At the DFT-PBEsol level, a (110) slab of Ba₈Ca (I4/mmm) (9.0 Å thick layer) shows a computed band gap of 0.00 eV.
At the N12-SX level, KN3 (R-3m) shows a computed band gap of 5.49 eV.
At the HSE12s level, a (110) slab of Nb₂CN (Cmc2₁) (12.4 Å thick layer) shows a computed band gap of 0.00 eV.
According to HISS+SOC, the (010) surface of MgTe2 (Pnnm) (10.6 Å film) has a computed band gap of 1.62 eV.
According to DFT (r2SCAN), MgPd₂Zn₅ (C2/m) has a computed band gap of 0.00 eV.
At the optPBE-vdW level, ScTe₂ (C2/m) shows a computed band gap of 0.00 eV.
According to HISS, a (100) slab of FrAgF₅ (C2/m) (4.4 Å thick layer) has a computed band gap of 0.00 eV.
According to SCAN+rVV10, Nb₂WTiO₈ (Cmmm) has a computed band gap of 0.00 eV.
According to LAK, Ta₂MnOs (P4/mmm) has a computed band gap of 0.00 eV.
At the HSE12s level, a (100)-cut slab of Ba₂MgAsSb (film thickness ~10 Å, plane indexed on the ordered lattice) shows a computed band gap of 1.19 eV.
According to r2SCAN+SOC, a (001) slab of V₄Pd₅ (I4/mmm) (5.5 Å thick layer) has a computed band gap of 0.00 eV.
According to hybrid DFT (HSE06), a (100) slab of Ba₂Sr₂P₂O (I4/mmm) (12.1 Å thick layer) has a computed band gap of 0.35 eV.
According to hybrid DFT (HSE06), a (100) slab of BeCdSn₂As₄ (I-4) (8.7 Å thick layer) has a computed band gap of 1.12 eV.
At the hybrid DFT (HSE06) level, a (110) slab of Au₈Ga₂Sb (C2/m) (11.2 Å thick layer) shows a computed band gap of 0.00 eV.
According to HSE12s, VNi3 (Pmmn) has a computed band gap of 0.00 eV.
According to HSE12s, a (0001) slab of MoPt₃Ni₃ (P6₃/m) (10.7 Å thick layer) has a computed band gap of 0.00 eV.
According to HSE06+D3(BJ), a two-dimensional crystal of PuI₃ (Cmcm) (number of layers: 1) (remark: doubtful) has a computed band gap of 2.11 eV.
At the r2SCAN+rVV10 level, LaScNiP2 (P63mc) (remark: doubtful: the gap is so narrow that the bands may be crossed or inverted) shows a computed band gap of 0.02 eV.
According to HSE12, HfSTe (P2/m) has a computed band gap of 0.00 eV.
According to DFT-PBEsol, a (001) film of CsHg2GaSe4 (about 9 Å thick (on the ordered crystal's own axes), with Cu for the outermost Hg) (remark: doubtful: the gap is so narrow that the bands may be crossed or inverted) has a computed band gap of 0.13 eV.
At the TPSS level, HfTiFe₂Ir₂Ga₂ (P-4m2) shows a computed band gap of 0.00 eV.
At the hybrid DFT (HSE06) level, a (110) slab of Mg₃HfNi₄ (P4/mmm) (6.5 Å thick layer) shows a computed band gap of 0.00 eV.
At the hybrid DFT (HSE06) level, a (100) slab of SrCuSF (P4/nmm) (13.6 Å thick layer) shows a computed band gap of 2.66 eV. Experiment gives bulk SrCuSF (P4/nmm) a band gap of 3.1 eV.
According to DFT (r2SCAN), a (101) slab of Y₅Sc₄Rh₄ (I4/m) (11.8 Å thick layer) has a computed band gap of 0.00 eV.
At the r2SCAN+SOC level, the (101) surface of PdTl2 (I4/mcm) (8.7 Å film) shows a computed band gap of 0.00 eV. Measurements on bulk PdTl2 (C16, I4/mcm) find a band gap of 0 eV (a metal, no gap).
According to vdW-DF2, a (100) slab of UBiTe (P4/nmm) (8.7 Å thick layer) has a computed band gap of 0.00 eV.
According to DFT-PBEsol, a (100)-cut slab of CaZn₂AlSi (approximately 12 Å in thickness, {100}-oriented in the parent tetragonal frame, barium in place of the outermost calcium) has a computed band gap of 0.00 eV.
According to hybrid DFT (HSE06), TlGeI₃ (Pnma) has a computed band gap of 2.63 eV.
According to DFT (LDA), a (010) slab of Ag₂AsS₃ (Imm2) (17.1 Å thick layer) has a computed band gap of 0.00 eV.
At the HISS+SOC level, La₃Zn₂Al (P4/mmm) shows a computed band gap of 0.00 eV.
According to DFT (LDA), the (010) surface of SrPdNiGa5 (Imm2) (10.7 Å film) has a computed band gap of 0.00 eV.
According to LDA+U, a (101) slab of MnFe₂F₈ (I-42m) (13.0 Å thick layer) (remark: not the ground state) has a computed band gap of 1.20 eV.